| Crystal | Symmetry | System | Method | Remark | Result | observed |
|---|---|---|---|---|---|---|
| orthorhombic Al3 As3 In2 Sb2 | Imm2, no. 44 | - | DD-PBE0 | - | calculated electronic band gap 0.8 eV | - |
| cubic Au4 In3 Sn1 | Im$\bar{3}$m, no. 229 | with the lattice vectors of Mg$_{3}$Au$_{4}$Sn | LDA | - | mean density of states in a window of roughly ±0.2 eV centred on E$_{F}$ 0.381 states/eV per atom | - |
| tetragonal Ni3 P4 Sr2 | P$\bar{4}$m2, no. 115 | with the lattice vectors of Ca$_{2}$Ni$_{3}$P$_{4}$ | PBEsol | - | mean density of states in a window of roughly ±0.2 eV centred on E$_{F}$ 0.448 states/eV per atom | - |
| wurtzite boron phosphide | - | -1% equibiaxial strain in (0001) | M06-HF | - | calculated lowest direct band-gap energy E$_{dir}$ 7.694 eV | BP (F-43m): smallest direct gap 4.25 eV (film, photo- and electroreflectance) |
| monoclinic Ga1 In1 Mg4 N8 Nb2 | Pm, no. 6 | - | DD-RSH-CAM | - | calculated electronic band gap 4.5 eV | - |
| Cu2HfSe3 | P21/m | on the lattice of Cu2HfS3 | optPBE-vdW | - | mean density of states in a window of roughly ±0.4 eV centred on E$_{F}$ 0.084 states/eV per atom | - |
| rhombohedral Cd3 Mg1 S2 Se2 | R3m, no. 160 | P = 4.5 GPa | r2SCAN | - | lattice constant a 4.105 Å; c lattice constant 40.47 Å; volumetric mass density 4.922 g/cm3; avg. NN distance r$_{NN}$ 2.503 Å; shortest S–neighbor distance in the first coordination shell 2.452 Å; distance from sulfur to the furthest atom in its first coordination sphere 2.503 Å | - |
| Ti3AlN4 | Pm-3m | - | PBEsol+DMFT | - | largest long-lived d-shell local moment in the paramagnetic state 0.092 μ_B; instantaneous d-shell moment (maximum over sites) 1.426 μ_B; quasiparticle mass enhancement 1.224 | - |
| tetragonal Cu1 In1 Mg1 S4 Zn1 | I$\bar{4}$, no. 82 | - | r2SCAN-L | - | ΔH$_{f}$ -0.9 eV per atom | - |
| tetragonal Cu1 La2 Li1 O2 S2 | P$\bar{4}$m2, no. 115 | -0.8% equibiaxial strain in (100) | HSE06 | - | calculated electronic band gap 3.3 eV | - |
| ScRuNiGa | F-43m | on the lattice of ScRuNiAl | r2SCAN | - | avg. NN distance r$_{NN}$ 2.637 Å; average distance from the Ga site to its 8 nearest neighbors 2.637 Å | - |
| PSe2S3F | P1 | - | LDA | doubtful: it relaxed to a cell whose proportions differ from the given one's by over 8% | effective mass of electrons 0.95 mₑ | - |